HSE06+D3 predicts that HfGeTe4 in Cmc21 (temperature: 300) has a phonon thermal conductivity along c at 300 K from Boltzmann transport calculations with the HSE06 hybrid functional of 3.06 W m-1 K-1. HSE predicts that MgO3Zn2 in #36 (temperature: 300) has a phonon thermal conductivity along c at 300 K from Boltzmann transport calculations with the HSE06 hybrid functional of 33.03 W m-1 K-1. HSE gives PbTe2 in #205 (temperature: 300) a phonon thermal conductivity along c at 300 K from Boltzmann transport calculations with the HSE06 hybrid functional of 0.46 W m-1 K-1. HSE predicts that Al4O12Zr3 in #125 (temperature: 300) has a phonon thermal conductivity along c at 300 K from Boltzmann transport calculations with the HSE06 hybrid functional of 7.04 W m-1 K-1. HSE predicts that AlBe2CuTe4 in #82 (temperature: 300) has a phonon thermal conductivity along c at 300 K from Boltzmann transport calculations with the HSE06 hybrid functional of 17.13 W m-1 K-1. HSE predicts that Si4Sn in #166 (temperature: 300) has a phonon thermal conductivity along c at 300 K from Boltzmann transport calculations with the HSE06 hybrid functional of 19.03 W m-1 K-1. HSE predicts that BIrO3 in #167 (temperature: 300) has a phonon thermal conductivity along c at 300 K from Boltzmann transport calculations with the HSE06 hybrid functional of 77.65 W m-1 K-1. HSE gives AlIrLiTa in #216 (temperature: 300) a phonon thermal conductivity along c at 300 K from Boltzmann transport calculations with the HSE06 hybrid functional of 41.25 W m-1 K-1. HSE predicts that Be3V2O8 (beryllium orthovanadate) in #146 (temperature: 300) has a phonon thermal conductivity along c at 300 K from Boltzmann transport calculations with the HSE06 hybrid functional of 12.76 W m-1 K-1. HSE06+D3 predicts that NbReS4 in Pmma (temperature: 300) has a phonon thermal conductivity along c at 300 K from Boltzmann transport calculations with the HSE06 hybrid functional of 78.32 W m-1 K-1. HSE gives Al4InN5 in #36 (temperature: 300, grain: 20) a phonon thermal conductivity along c at 300 K from Boltzmann transport calculations with the HSE06 hybrid functional of 74.85 W m-1 K-1. Experiment gives KTaO3 (Pm-3m) a thermal conductivity of 13.4 W/(m K) (300 K, 3-omega). HSE predicts that cubic KTO (temperature: 300) has a phonon thermal conductivity along c at 300 K from Boltzmann transport calculations with the HSE06 hybrid functional of 6.58 W m-1 K-1. HSE predicts that MgSe2 in #58 (temperature: 300) has a phonon thermal conductivity along c at 300 K from Boltzmann transport calculations with the HSE06 hybrid functional of 8.36 W m-1 K-1. HSE gives MgCo2S4 in Fd-3m (temperature: 300) a phonon thermal conductivity along c at 300 K from Boltzmann transport calculations with the HSE06 hybrid functional of 25.93 W m-1 K-1. HSE predicts that SrAlGeO3(BO3) in P-3 (temperature: 300) has a phonon thermal conductivity along c at 300 K from Boltzmann transport calculations with the HSE06 hybrid functional of 3.09 W m-1 K-1. Experiment gives LaAlO3 (R-3c) a thermal conductivity of 9 W/(m K) (295 K). HSE predicts that rhombohedral perovskite LAO (temperature: 300, grain: 20) has a phonon thermal conductivity along c at 300 K from Boltzmann transport calculations with the HSE06 hybrid functional of 10.56 W m-1 K-1.